Task: estimate the PBE+D3(BJ) result for GaLiS₂ (space group P2₁) (uniaxially strained by +3.6% along [100]).
Answer: computed Eg^dir 2.225 eV
Measurements on unstrained GaLiS2 (Pna21) find a band gap of 4.15 eV.

Q: What does RPBE give for Zn₃S₂Se (space group P3m1) ((0001) plane strained biaxially by +2.4%)?
A: The computed Eg^dir is 1.633 eV.

Q: What does r²SCAN give for Sc2Cd3SnO8 (space group Cm) (+3% uniaxial strain along [001])?
A: The computed Eg^dir is 1.621 eV.

Task: estimate the GGA-PBE result for Pb2SSe (space group Pmm2).
Answer: computed Eg^dir 0.477 eV
When PbS0.5Se0.5 (alloy, Fm-3m) is measured, the band gap is 0.33 eV (300 K).